PBE+D3(BJ) gives CdZnS2 in P-4m2 (-1.2% biaxial strain in the (001) plane) a cell volume per atom of 22 Å3/atom.
PET-MAD-S 1.6 (machine-learned potential) gives CaO (burnt lime) (pressurized to 20 GPa) a cell volume per atom of 12 Å3/atom. In the lab, CaO (Fm-3m) at ambient pressure shows a volume of 13.97 Å³/atom (293 K, diffraction).
PET-OMAD-S (machine-learned potential) predicts that AuCu2Y3 in #164 has a cell volume per atom of 21 Å3/atom.
PET-OMAD-S (machine-learned potential) gives InAs (indium monoarsenide) (pressurized to 3 GPa) a cell volume per atom of 27 Å3/atom. In the lab, InAs (F-43m) at ambient pressure shows a volume of 27.79 Å³/atom (diffraction).
DFT (r2SCAN) predicts that Al2Ge2La in #164 has a cell volume per atom of 22 Å3/atom. Measurements on Al2Ge2La (P-3m1) find a volume of 22.43 Å³/atom (diffraction).
DFT (PBE) gives TiN (titanium(III) nitride) ((110)-plane biaxial strain: +0.5%) a cell volume per atom of 10 Å3/atom. As measured, unstrained TiN (Fm-3m) has a volume of 9.49 Å³/atom (diffraction).
DFT (PBEsol) gives C2HfSi in #160 (ε_[0001] = +1%, uniaxial) a cell volume per atom of 13 Å3/atom.
optB88-vdW predicts that MoNbTa in #156 has a cell volume per atom of 17 Å3/atom.